DFT results

| formula | space group | case | method | remark | result | observed |
|---|---|---|---|---|---|---|
| MnPdSeS3 | Cm | - | PBEsol+SOC | - | largest local spin magnetic moment μ_spin 2.812 Bohr magnetons; maximum on-site orbital magnetic moment (absolute value) 0.008 Bohr magnetons | - |
| HfCoPdIn | P4/nmm, No. 129 | - | LDA | doubtful | density of states N(E) averaged over approximately E_F ± 0.4 eV 0.648 states/eV per atom; spin polarization near E_F -1.34 %; largest local spin magnetic moment μ_spin 0.620 Bohr magnetons | - |
| Ti2AlC MAX phase | P63/mmc | - | optPBE-vdW | - | volume 14.1 Å³ per atom | - |
| La7YO12 | Pm, No. 6 | -0.8% biaxial strain in the (001) plane | HSE06 | - | lattice parameter a 6.198 Å; cell parameter along the b axis 3.527 Å; c 13.98 Å; ρ 6.811 g/cm³; mean NN distance 2.373 Å; minimum first-shell coordination distance d_min of La 2.311 Å | - |
| Cu2SiSe3 | Cc, No. 9 | +1.5% biaxial strain in the (100) plane | r²SCAN | - | threshold energy for strong absorption (10 per micrometer) 1.369 eV; 589 nm reflectivity 31.31 %; refractive index at 589 nm 3.280; 589 nm extinction coefficient 0.885; refractive index at 193 nm 2.439; 193 nm extinction coefficient 1.866 | - |
| YGe | P6_3/mmc, No. 194 | started as wurtzite | PBEsol | - | density of states N(E) averaged over approximately E_F ± 0.2 eV 1.244 states/eV per atom; Fermi velocity averaged over the Fermi surface 2.716 10⁵ m/s; energy per atom referenced to the Cmcm structure 668.6 meV/atom | - |
| chalcopyrite AgGaSe2 | - | at 1 GPa | WC | - | volume 24.3 Å³ per atom | AgGaSe2 (I-42d) at ambient pressure: volume 24.26 Å³/atom (diffraction) |
| InSH | P-6m2, No. 187 | on the lattice of ScSH | r²SCAN | - | density of states N(E) averaged over approximately E_F ± 0.2 eV 0.251 states/eV per atom; Fermi velocity averaged over the Fermi surface 5.299 10⁵ m/s; modulus of rigidity (Hill average) 20.23 GPa; E_Hill 58.37 GPa; elastic stiffness c11 198.0 GPa; elastic stiffness c12 172.6 GPa | - |
| anatase (TiO2) | - | - | DD-RSH-CAM | - | theoretical band gap 4.60 eV | band gap 3.23 eV (anatase) |
| C3H3BrN2S3 | P2_1/m, No. 11 | -1.5% biaxial strain in the (001) plane | HSE06+D3(BJ) | - | theoretical minimum direct energy gap 2.295 eV | - |
| TiIrNi2Ge2 | P4mm | - | HSE06 | without LO-TO splitting | highest optical phonon frequency at Γ 306 cm-1 | - |
| rutile ZnF2 | - | - | PBEsol | without LO-TO splitting | highest optical phonon frequency at Γ 508 cm-1 | highest zone-centre phonon 522 cm⁻¹ (polarized Raman scattering at room temperature) |